{"formula": "pyrite-type RuS2", "sg": "Pa-3", "xc": "r2SCAN", "remark": "without LO-TO splitting", "highest Γ-point phonon frequency [cm-1]": 430}
{"formula": "FeSi-type ruthenium monosilicide", "case": "[001] axis strained uniaxially by +1.5%", "xc": "rVV10", "remark": "without LO-TO splitting", "highest Γ-point phonon frequency [cm-1]": 425}
{"formula": "cubic antiperovskite Ca₃GeO", "case": "[001] axis strained uniaxially by +1.5%", "xc": "PET-OMat-S (machine-learned potential)", "remark": "without LO-TO splitting", "highest Γ-point phonon frequency [cm-1]": 329}
{"formula": "KRb₂VO₄", "sg": "I-42m", "case": "under 2.5 GPa", "xc": "PBEsol", "remark": "without LO-TO splitting", "highest Γ-point phonon frequency [cm-1]": 825}
{"formula": "Y₂InS", "sg": "R-3m", "xc": "HSE06", "remark": "without LO-TO splitting", "highest Γ-point phonon frequency [cm-1]": 305}
{"formula": "In3PSb2", "sg": "Imm2", "xc": "r2SCAN", "remark": "without LO-TO splitting", "highest Γ-point phonon frequency [cm-1]": 303}
{"formula": "AgCuF6", "sg": "R-3", "xc": "r2SCAN", "remark": "doubtful; without LO-TO splitting", "highest Γ-point phonon frequency [cm-1]": 514}
{"formula": "InAlP₂", "sg": "Pmmn", "xc": "MACE-MPA-0 (machine-learned potential)", "remark": "without LO-TO splitting", "highest Γ-point phonon frequency [cm-1]": 285}
{"formula": "Sc₂HfIr₂", "sg": "P-3m1", "xc": "HSE06", "remark": "without LO-TO splitting", "highest Γ-point phonon frequency [cm-1]": 263}
{"formula": "CdSiO3", "sg": "R-3", "xc": "PBEsol", "remark": "without LO-TO splitting", "highest Γ-point phonon frequency [cm-1]": 760}
{"formula": "BaCuScSe₃", "sg": "P2₁/m", "xc": "PBEsol", "remark": "without LO-TO splitting", "highest Γ-point phonon frequency [cm-1]": 260}
{"formula": "AgGaCl₃Br", "sg": "P1", "case": "[100] axis strained uniaxially by -2%", "xc": "HSE06", "remark": "without LO-TO splitting", "highest Γ-point phonon frequency [cm-1]": 361}
{"formula": "V₅Pt", "sg": "Cmmm", "xc": "PBEsol", "remark": "without LO-TO splitting", "highest Γ-point phonon frequency [cm-1]": 296}
{"formula": "K2GeClBr3", "sg": "Immm", "xc": "r2SCAN", "remark": "without LO-TO splitting", "highest Γ-point phonon frequency [cm-1]": 131}
{"formula": "Nb4W", "sg": "I4/m", "case": "-0.75% biaxial strain in the (001) plane", "xc": "MACE-MPA-0 (machine-learned potential)", "remark": "without LO-TO splitting", "highest Γ-point phonon frequency [cm-1]": 224}
{"formula": "TaGa", "sg": "Cmcm", "xc": "r2SCAN", "remark": "without LO-TO splitting", "highest Γ-point phonon frequency [cm-1]": 302}
{"formula": "Fe3PtPd2", "sg": "Cmmm", "xc": "MACE-MPA-0 (machine-learned potential)", "remark": "without LO-TO splitting", "highest Γ-point phonon frequency [cm-1]": 205}
{"formula": "Ca₃La₂", "sg": "R-3m", "xc": "PBEsol", "remark": "without LO-TO splitting", "highest Γ-point phonon frequency [cm-1]": 147}
{"formula": "CsBrF6", "sg": "R-3m", "xc": "HSE06", "remark": "without LO-TO splitting", "highest Γ-point phonon frequency [cm-1]": 592, "experiment": "CsBrF6 (R-3): highest zone-centre phonon = 562 cm⁻¹ (powder, Raman)"}
{"formula": "GaAlB2N4", "sg": "Amm2", "xc": "optB86b-vdW", "remark": "without LO-TO splitting", "highest Γ-point phonon frequency [cm-1]": 931}
{"formula": "H₅NBr₂", "sg": "Imm2", "xc": "r2SCAN+D3(BJ)", "remark": "without LO-TO splitting", "highest Γ-point phonon frequency [cm-1]": 3289}
{"formula": "CsPS₃", "sg": "Immm", "xc": "PBEsol", "remark": "without LO-TO splitting", "highest Γ-point phonon frequency [cm-1]": 652}
{"formula": "Ge₃Si₇", "sg": "Imm2", "case": "[010] axis strained uniaxially by +0.5%", "xc": "HSE06", "remark": "without LO-TO splitting", "highest Γ-point phonon frequency [cm-1]": 510, "experiment": "Ge3Si7 (alloy, Fd-3m): highest zone-centre phonon = 499 cm⁻¹ (film, Raman)"}
{"formula": "MoSTe", "sg": "Cm", "case": "[010] axis strained uniaxially by -1.5%", "xc": "rVV10", "remark": "without LO-TO splitting", "highest Γ-point phonon frequency [cm-1]": 388}